Simulation summary

| Compound | Space group | Theory | Bulk modulus K [GPa] | experimental value |
|---|---|---|---|---|
| Fe3Al2Si3 | P-1 | r2SCAN | 187 | bulk modulus = 152 GPa (polycrystal, 98% dense, ultrasonic sound velocities) |
| PtMoO4 | I-4 | r2SCAN+U | 27 | - |
| TaPd3Te | Amm2 | PBEsol | 75 | - |
| Ca7HgO8 | Fm-3m | r2SCAN | 118 | - |
| Ag3Al5S9 | Cc | r2SCAN+rVV10 | 57 | - |
| Sc3TlSb2Te2 | R-3m | r2SCAN | 49 | - |
| Cr3Ru2InGe | P4/nmm | r2SCAN | 109 | - |
| Zr8O8TeSe3S4 | P4mm | r2SCAN+rVV10 | 75 | - |